Ba₃SiO (P6₃cm) / DFT-HSE06 / theoretical E_g: 0.8 eV [experiment: Ba3SiO (orthorhombic inverse perovskite, Pnma): band gap 0.62 eV (ceramic, 300 K, diffuse reflectance)]
titanium oxide (Ti₄O₅) (Im3̄m) / DFT-r2SCAN / volume per atom: 10 A^3/atom
Ga3AlSbAs3 (Pmm2), (010) surface / DFT-r2SCAN / E_surf: 0.6 J/m2
Y₂RuIr₃ intermetallic (R3̄m), (0001) surface plane / DFT-r2SCAN / WF: 3.0 eV
praseodymium indium arsenide (Pr₁₃In₄As₁₀) (Immm), (001) surface plane / DFT-r2SCAN (remark: on the Pr side of (001), next to Pr) / energy of dissociatively adsorbed H₂ with adjacent fragments, using the r²SCAN functional: -1.10 eV
Nb₆Ni₈Sn₉ intermetallic (F4̄3m) / DFT-r2SCAN / theoretical density: 8.13 g/cm3 / energy above the convex hull of competing phases: 20 meV atom⁻¹ / atomization energy per atom: 4.83 eV atom⁻¹ / DOS at the Fermi level: 0.27 per eV per atom
Y6Ti17O43 (F-43m) / DFT-r2SCAN / volume per atom: 13 A^3/atom
Li₂MgSiTe₄ (I4̄) / DFT-r2SCAN / volume per atom: 31 A^3/atom